LDA run on CdCl2 in R-3m, no. 166 finished: calculated smallest direct gap = 3.308 eV; vs lab value: band gap 6.4 eV (single crystal, near-normal-incidence reflectance)
PBE run on Ga4P2NAs in Pm, no. 6 finished: density of states within about 0.4 eV of the Fermi level = 0.028 states/eV per atom, energy of mixing from Ga4P3As and Ga4N3As in the Pmm2 structure = 68.44 meV/atom
PBEsol run on (10-10)-oriented PtCdAl2 surface in P-3m1, no. 164, 3.6 Å film finished: mean distance to the nearest neighbour = 2.515 Å, distance between the film's outermost nuclei = 2.691 Å, shortest distance between two atoms = 2.453 Å
r2SCAN run on Al3NPAs in P3m1, no. 156 finished: volume = 17.6 Å³/atom
PBE run on (100)-oriented ZrO2 surface in P42/nmc, no. 137, 9.0 Å film finished: calculated band gap = 2.88 eV; vs lab value: bulk ZrO2 (tetragonal, P42/nmc): band gap 5.8 eV
PET-MAD-S 1.6+D3(BJ) (machine-learned potential) run on Al3InP2AsSb in Pmm2, no. 25 finished: shear modulus (Hill average) = 34.74 GPa, Young's modulus (Hill average) = 88.69 GPa, highest zone-centre vibration of the computed cell = 401.8 cm⁻¹, energy of mixing from In4P2AsSb and Al4P2AsSb in the Pmm2 structure = 10.05 meV/atom, Poisson's ratio (Hill average) = 0.277, Vickers hardness (empirical estimate) = 5.245 GPa
RPBE run on (11-20)-oriented Li2F surface in P-3m1, no. 164, 5.8 Å film (remark: doubtful: it includes the strain energy of another functional's geometry) finished: surface energy = 0.35 J/m2
PBEsol run on ZrGeSi4O12 in C222, no. 21 (remark: doubtful: the cell and its end members may not have kept one structure) finished: energy of mixing from ZrSi2O6 and GeSi2O6 in the C222 structure = 8.474 meV/atom
optB86b-vdW run on (100)-oriented LaCoSi surface in P4/nmm, no. 129, 10.0 Å film (remark: doubtful: it includes the strain energy of another functional's geometry) finished: surface energy = 1.37 J/m2
PBE run on (10-11)-oriented Ni6MoSi6 surface in P6/mmm, no. 191, 11.0 Å film finished: surface energy = 1.76 J/m2
PET-MAD-S 1.6 (machine-learned potential) run on AgInSe2 in P4/nmm, no. 129 finished: volume = 23.0 Å³/atom; vs lab value: AgInSe2 (I-42d): volume 27.27 Å³/atom (diffraction)
PBE run on ordered NiGe0.5Si0.5 in Pmn21, no. 31 finished: formation energy = -0.38 eV/atom
PBEsol+D3(BJ) run on In2TeSe in R3m, sheet, 1 layer finished: hole mass (harmonic mean over directions) = 0.223 m_e
PBEsol run on Y6I5Cl, two-dimensional structure finished: formation energy = -1.15 eV/atom
r2SCAN run on ZrPtSi2 in Pmc21, no. 26, neutral platinum vacancy, 32-atom cell, from the pure elements finished: formation energy = 2.40 eV
r2SCAN run on (11-20)-oriented TiSiC2 surface in P3m1, no. 156, 8.1 Å film finished: electron affinity = 3.24 eV
revPBE run on (100)-oriented IrCoGeSi surface in P21, no. 4, 4.6 Å film (remark: doubtful: it includes the strain energy of another functional's geometry) finished: surface energy = 1.28 J/m2
AM05 run on Ga2AlAs3 in P1, no. 1, neutral arsenic-on-aluminum antisite defect (site 2 of 2), 24-atom cell, from the pure elements (remark: doubtful: it includes the strain energy of another functional's geometry) finished: formation energy = 1.89 eV
PBEsol run on Mg4ZnCd2O7 in Cm (remark: doubtful: it includes the strain energy of another functional's geometry) finished: formation energy = -2.05 eV/atom
r2SCAN run on Bi2Sb2SeSTe4, two-dimensional structure finished: ionization energy = 5.31 eV
PBEsol run on C15 TaV2 in Fd-3m, W substituting for Ta, 1 in 8 (remark: doubtful) finished: density of states within about 0.4 eV of the Fermi level = 0.904 states/eV per atom
PET-OMat-S (machine-learned potential) run on Mo3B2 in P4/mbm, no. 127, phosphorus on the boron site, 1 in 12 finished: substitution energy = 0.60 eV
r2SCAN run on HfZr3C2Si2 in Pm finished: mean distance from Zr to its 7 nearest neighbours = 2.635 Å, mean distance from Hf to its 7 nearest neighbours = 2.646 Å
r2SCAN run on (0001)-oriented D019 WIr3 surface, 8.8 Å film finished: density of states within about 0.2 eV of the Fermi level = 0.697 states/eV per atom